Computed values

Experiment gives Mg0.5Zn0.5O (alloy, P63mc) a band gap of 4.5 eV (film). PBEsol predicts that ordered Mg₀.₅Zn₀.₅O [R3m, rhombohedral] has a calculated minimum direct energy gap of 1.398 eV.
PBE0 gives ordered Sn₀.₂₅Si₀.₇₅ [P3m1, trigonal] a calculated minimum direct energy gap of 1.225 eV.
r²SCAN gives KYF₄ (potassium yttrium tetrafluoride) [R3̄m, rhombohedral] a calculated minimum direct energy gap of 7.837 eV.
HSE06@PBE predicts that Ge₂OF₂ [C2/m, monoclinic] (-1.5% biaxial strain in the (001) plane) has a calculated minimum direct energy gap of 4.274 eV.
As measured, CaTiO3 (orthorhombic perovskite, Pnma) has a smallest direct gap of 3.5 eV (Gamma-Gamma, approximate). PBE gives CaTiO₃ (calcium titanate) [Pm3̄m, cubic] a calculated minimum direct energy gap of 2.355 eV.
PBEsol predicts that LiPS₃ [C2/m, monoclinic] (+2% uniaxial strain along [010], other dimensions held) has a calculated minimum direct energy gap of 2.085 eV.
HSE06@PBE predicts that ordered Hf₀.₅Zr₀.₅S₂ [P3̄m1, trigonal] (-3% uniaxial strain along [1-100]) has a calculated minimum direct energy gap of 2.454 eV.
HSE06@PBE gives BaPbO₃ (barium metaplumbate) [Imma, orthorhombic] (+0.8% biaxial strain in the (001) plane) (remark: doubtful: the step to a band edge, which was taken from another method's bands, may not hold here) a calculated minimum direct energy gap of 0.473 eV.
GW (G0W0 from PBE) predicts that HfZrGe2O8 [C2/m] (+1.5% uniaxial strain along [010]) has a calculated minimum direct energy gap of 2.864 eV.
r²SCAN predicts that ordered Y₃Ta₀.₅Nb₀.₅O₇ [C2/m, monoclinic] (+0.75% biaxial strain in the (010) plane) has a calculated minimum direct energy gap of 3.446 eV.
PBE0@PBE gives Mg2CdZnO4 [Pm] a calculated minimum direct energy gap of 3.509 eV.
GW (G0W0 from PBE) predicts that TaInS₂Se₂ [Pm, monoclinic] (remark: doubtful: the step to a band edge, which was taken from another method's bands, may not hold here) has a calculated minimum direct energy gap of 0.703 eV.
HSE06 predicts that gamma-germanium nitride [Fd3̄m, cubic] has a calculated minimum direct energy gap of 3.209 eV.
HSE06@PBE gives P2S3 [Pnma] (on the lattice of P2Se3) a calculated minimum direct energy gap of 1.367 eV.
When Zn0.6Mg0.4O (alloy, wurtzite, P63mc) is measured, the optical gap is 4.35 eV (film, 298 K, approximate, excitonic absorption edge, barrier layers, optical transmittance). PBE gives Mg2Zn3O5 [Imm2] a calculated minimum direct energy gap of 1.601 eV.
HSE06@PBE gives H2SO4 [P212121] a calculated minimum direct energy gap of 8.553 eV.
In the lab, SiO2 (P42/mnm) shows an optical gap of 8.75 eV (single crystal, 290 K, optical absorption threshold). HSEsol predicts that alpha-cristobalite SiO2 [P41212] has a calculated minimum direct energy gap of 7.360 eV.
r²SCAN gives a 2D sheet of ordered CdS₀.₅Se₀.₅ a calculated minimum direct energy gap of 2.111 eV.
When MgSiO3 (enstatite, Pbca) is measured, the band gap is 8.8 eV (300 K, normal-incidence specular reflectance). PBEsol predicts that LiNbO3-type magnesium metasilicate has a calculated minimum direct energy gap of 5.496 eV.
PBE predicts that cubic perovskite thallium cadmium chloride has a calculated minimum direct energy gap of 2.594 eV.
GLLB-SC predicts that ordered Hf₀.₂₅Ti₀.₇₅O₂ [Immm, orthorhombic] (+2.25% biaxial strain in the (001) plane) has a calculated minimum direct energy gap of 4.034 eV.
HSE06 gives ordered ScIn₀.₅Ga₀.₅O₃ [R3, rhombohedral] (-2% uniaxial strain along [0001]) a calculated minimum direct energy gap of 5.053 eV.
HSE06@PBE predicts that LaCsO₂ [P6₃/mmc, hexagonal] has a calculated minimum direct energy gap of 4.424 eV.
PBEsol gives double perovskite cesium sodium scandium chloride [Fm3̄m, cubic] a calculated minimum direct energy gap of 3.959 eV.